{"compound": "MgSnSi₂O₆", "system": "neutral oxygen monovacancy (VO) (next to 1 Mg and 2 Si) in a sheet, 30-atom cell", "method": "DFT (PBEsol)", "remark": "doubtful", "E_vac − E_CBM [eV]": 1.13}
{"compound": "In₂PbF₄", "space_group": "I4/mmm, tetragonal", "system": "ultrathin sheet, 2 layers", "method": "HSE06 hybrid DFT", "E_vac − E_CBM [eV]": 3.24}
{"compound": "InNbO3", "space_group": "R-3", "system": "sheet, 2 layers", "method": "rVV10", "E_vac − E_CBM [eV]": 3.38}
{"compound": "ordered In₀.₈Al₀.₂P₀.₈Sb₀.₂ (010) surface", "space_group": "Imm2, orthorhombic", "system": "8.4 Å film", "method": "r2SCAN meta-GGA", "E_vac − E_CBM [eV]": 3.93}
{"compound": "YHBrI", "space_group": "P6₃mc, hexagonal", "system": "ultrathin sheet, 2 layers", "method": "rVV10", "remark": "doubtful", "E_vac − E_CBM [eV]": 2.88}
{"compound": "Pb2Sn2S3Se", "space_group": "P4mm", "system": "(110) surface, 8.8 Å film", "method": "HISS+SOC", "E_vac − E_CBM [eV]": 3.62}
{"compound": "Cs3TaO4", "space_group": "I-42m", "system": "(100) surface, 15.3 Å film", "method": "HSE12s", "E_vac − E_CBM [eV]": 1.62}
{"compound": "CuCdAlTe₃ (010) surface", "space_group": "Cm, monoclinic", "system": "4.3 Å film", "method": "HSE06 hybrid DFT", "E_vac − E_CBM [eV]": 2.97}
{"compound": "GeSe", "space_group": "Imm2", "system": "(100) surface, 11.3 Å film", "method": "r2SCAN+rVV10", "E_vac − E_CBM [eV]": 4.34, "measured": "GeSe (Pnma): electron affinity 4.27 eV (ionisation energy less the band gap)"}
{"compound": "BaCdS2", "space_group": "Pnma", "system": "(001) surface, 13.8 Å film", "method": "r2SCAN meta-GGA", "E_vac − E_CBM [eV]": 3.57}
{"compound": "SrIn2SnO6", "system": "(11-20) film, about 11 Å thick (on the ordered crystal's own axes)", "method": "DFT (PBEsol)", "E_vac − E_CBM [eV]": 4.67}
{"compound": "Ca₂SnSe₄ (010) surface", "space_group": "Pbam, orthorhombic", "system": "17.5 Å film", "method": "TASK", "E_vac − E_CBM [eV]": 4.11}
{"compound": "InMnI₃ (110) surface", "space_group": "C2/m, monoclinic", "system": "8.5 Å film", "method": "HSE06 hybrid DFT", "remark": "not the ground state", "E_vac − E_CBM [eV]": 3.47}
{"compound": "MgBe₂N₂ (101̄1) surface", "space_group": "P3̄m1, trigonal", "system": "6.8 Å film", "method": "r2SCAN meta-GGA", "E_vac − E_CBM [eV]": 1.07}
{"compound": "MgTe", "space_group": "R-3m", "system": "sheet, 2 layers", "method": "DFT-LDA", "E_vac − E_CBM [eV]": 3.47}
{"compound": "ordered Sn₀.₅Ge₀.₂₅Si₀.₂₅O₂ (100) surface", "space_group": "Imm2, orthorhombic", "system": "9.7 Å film", "method": "HSEsol", "E_vac − E_CBM [eV]": 5.36}
{"compound": "MnTeMoO₆", "system": "chlorine incorporated on the oxygen sublattice (ClO) (3-fold site) in a sheet, 1 in 24", "method": "DFT (PBEsol)", "remark": "not the ground state; doubtful", "E_vac − E_CBM [eV]": 4.88}
{"compound": "Ag₂WSe₄", "system": "ultrathin sheet", "method": "N12-SX", "E_vac − E_CBM [eV]": 3.50}
{"compound": "K₂PbSn₂Se₄ (010) surface", "space_group": "C2/m, monoclinic", "system": "8.3 Å film", "method": "DFT-LDA", "E_vac − E_CBM [eV]": 2.65}
{"compound": "ScInTe3", "space_group": "Cmc21", "system": "sheet, 2 layers", "method": "DFT-LDA", "E_vac − E_CBM [eV]": 4.92}
{"compound": "Mg₂Al₂S₃Te₂", "space_group": "P3̄m1, trigonal", "system": "ultrathin sheet, 2 layers", "method": "HSE06+D3", "E_vac − E_CBM [eV]": 2.73}
{"compound": "YSiTe₃", "space_group": "P3̄1m, trigonal", "system": "ultrathin sheet, 2 layers", "method": "r2SCAN+D3(BJ)", "E_vac − E_CBM [eV]": 4.70}
{"compound": "ZrF₄", "system": "neutral zirconium monovacancy (VZr) in a sheet, 40-atom cell", "method": "HSE06 hybrid DFT", "E_vac − E_CBM [eV]": 9.81}
{"compound": "CaMg₂S₃ (010) surface", "space_group": "Immm, orthorhombic", "system": "13.5 Å film", "method": "DFT (PBEsol)", "E_vac − E_CBM [eV]": 2.13}
{"compound": "Ba4SbTe2Cl", "space_group": "I4/mmm", "system": "(100) surface, 6.9 Å film", "method": "r2SCAN+D3(BJ)-ATM", "E_vac − E_CBM [eV]": 2.18}
{"compound": "MgCdZnTe₃ (100) surface", "space_group": "Imm2, orthorhombic", "system": "8.9 Å film", "method": "DFT (PBEsol)", "E_vac − E_CBM [eV]": 3.65}
{"compound": "CdCl₂", "space_group": "R3̄m, rhombohedral", "system": "ultrathin sheet, 3 layers", "method": "PBEsol+D3(BJ)", "E_vac − E_CBM [eV]": 4.40}
{"compound": "PtSSe", "space_group": "C2/m", "system": "sheet, 3 layers", "method": "BEEF-vdW", "E_vac − E_CBM [eV]": 4.94}
{"compound": "InGaNAs (112̄0) surface", "space_group": "P3m1, trigonal", "system": "3.8 Å film", "method": "r2SCAN meta-GGA", "E_vac − E_CBM [eV]": 3.45}
{"compound": "HfZrS3Se", "space_group": "C2/m", "system": "sheet, 3 layers", "method": "DFT-LDA", "E_vac − E_CBM [eV]": 5.65}
{"compound": "Rb₂CuAuCl₆ (100) surface", "space_group": "I4/mmm, tetragonal", "system": "3.5 Å film", "method": "DFT (PBEsol)", "E_vac − E_CBM [eV]": 5.11}
{"compound": "HfTiSnS₆", "system": "neutral titanium monovacancy (VTi) in a sheet, 36-atom cell", "method": "DFT (PBEsol)", "E_vac − E_CBM [eV]": 5.72}